Computed values

NiIr (Pm-3m, no. 221), pressure: 1.5 GPa | PBE | atomic volume 12.6 A^3/atom
Cd3ZnS3Se (Imm2, no. 44) | Stillinger-Weber (force field) | atomic volume 24.2 A^3/atom
Nb6AsP5 (C2) | PBE | atomic volume 16.2 A^3/atom
Ni2Ag3Cu2Ga (Pmmm, no. 47), pressure: 12 GPa | PBEsol | atomic volume 12.6 A^3/atom
MoIrCoNi (Pmmm, no. 47) | TPSS | atomic volume 12.6 A^3/atom
Ta3Mo3ZnGe (R3, no. 146), under uniaxial strain of +1.6% in the [0001] direction | PET-OMAD-S (machine-learned potential) | atomic volume 15.8 A^3/atom
Ga8P3As3Sb2 (Pm, no. 6) | r2SCAN | atomic volume 23.2 A^3/atom
ideal beta-cristobalite GeO2, pressure: 1.5 GPa | rigid-ion Morse (force field) | atomic volume 20.5 A^3/atom [lab value: GeO2 (P42/mnm) at ambient pressure: volume 9.20 Å³/atom (diffraction)]
AsSI (Pnma, no. 62), under biaxial strain of +2% in the (001) plane | rev-vdW-DF2 | atomic volume 27.8 A^3/atom
monoclinic Na2CO3 | PBEsol | atomic volume 11.4 A^3/atom [lab value: volume 11.52 Å³/atom (diffraction)]
Zn3Se2Te (Imm2, no. 44) | Stillinger-Weber (force field) | atomic volume 24.7 A^3/atom
WTi2CrN4 (P-3m1, no. 164) | SevenNet-0 (machine-learned potential) (remark: not the ground state) | atomic volume 9.6 A^3/atom